Calculated properties

Task: estimate the HSE result for PbFBr (space group Cmcm, orthorhombic).
Answer: theoretical energy band gap 3.78 eV

Task: estimate the HSE result for Ba₂IrO₄ (space group I4/mmm, tetragonal) (+1.6% biaxial strain in the (100) plane, other dimensions held).
Answer: theoretical energy band gap 0.00 eV
When Ba2IrO4 (I4/mmm) is measured, the band gap is 0.11 eV (film, 295 K, optical absorption edge).

Task: estimate the HSE result for TaRuFeIn (space group F-43m, cubic).
Answer: formation enthalpy -0.07 eV atom⁻¹

Task: estimate the HSE result for Ba₄PbBr₁₀ (space group I4/m, tetragonal) (remark: doubtful).
Answer: reciprocal of the direction-averaged inverse hole effective mass 1.004 mₑ

Q: What does GGA-PBEsol give for SrCu (space group P6₃/mmc, hexagonal)?
A: The mean density of states in a window of roughly ±0.2 eV centred on EF is 0.571 states/eV per atom, the Hill shear modulus is 12.74 GPa, the isotropic Young's modulus in the Voigt–Reuss–Hill (VRH) scheme is 32.92 GPa, the second-order elastic constant C11 is 59.65 GPa, the second-order elastic constant C12 is 24.78 GPa and the second-order elastic constant C13 is 10.82 GPa.

Q: What does GGA-PBEsol give for RuAg7 (space group I4/mmm)?
A: The B0 is 131 GPa.

Task: estimate the MACE-MPA-0 (machine-learned potential) result for MgLuCu₂ (space group Amm2, orthorhombic).
Answer: lowest zone-center optical phonon frequency (negative if imaginary) 85.37 cm⁻¹

Q: What does DFT-LDA give for LiNi₂As₂ (space group I4/mmm, tetragonal)?
A: The formation enthalpy is -0.34 eV atom⁻¹.

Q: What does BEEF-vdW give for ordered In₂S₀.₅Te₂.₅ (space group C2/m, monoclinic) (remark: doubtful: it includes the strain energy of another functional's geometry)?
A: The formation enthalpy is -0.20 eV atom⁻¹.

Task: estimate the r²SCAN result for CrPt₂In (space group P4/mmm, tetragonal) (-1.2% biaxial strain in the (001) plane).
Answer: εzz (z normal to the (001) plane) 1.393 %

Q: What does PET-OMat-S (machine-learned potential) give for FeCo₃Ag (space group Cmcm, orthorhombic)?
A: The Hill shear modulus is 59.55 GPa, the isotropic Young's modulus in the Voigt–Reuss–Hill (VRH) scheme is 160.2 GPa, the Poisson's ratio (Hill) is 0.345, the speed of sound (longitudinal, polycrystalline) is 5.262 km/s, the aggregate shear-wave velocity VS is 2.558 km/s and the ΘD (elastic) is 369.4 K.

Task: estimate the r2SCAN0 result for TiSeS4 (space group P2/m).
Answer: theoretical Eg (direct) 1.689 eV and median of the energy distribution of optical transitions 3.820 eV

Task: estimate the rSCAN result for ordered W₀.₅Mo₀.₅Pt (space group Cmmm, orthorhombic).
Answer: formation enthalpy -0.22 eV atom⁻¹

Task: estimate the r²SCAN result for Li₂CaGeSe₄ (space group I-42m, tetragonal).
Answer: Hill shear modulus 17.93 GPa, isotropic Young's modulus in the Voigt–Reuss–Hill (VRH) scheme 46.43 GPa, second-order elastic constant C11 69.38 GPa, second-order elastic constant C12 15.21 GPa and second-order elastic constant C13 31.21 GPa

Task: estimate the GGA-PBEsol result for La9Co2NiBi3 (space group P-3m1) (+1.2% uniaxial strain along [1-100]) (remark: doubtful: the cells may differ in a second way, such as a distortion that only some of them made, so their differences needn't come from the stated change).
Answer: mean density of states in a window of roughly ±0.4 eV centred on EF 0.975 states/eV per atom

Task: estimate the PET-MAD-S 1.6 (machine-learned potential) result for La₂Au₆Zn (space group P-3m1, trigonal).
Answer: formation enthalpy -0.64 eV atom⁻¹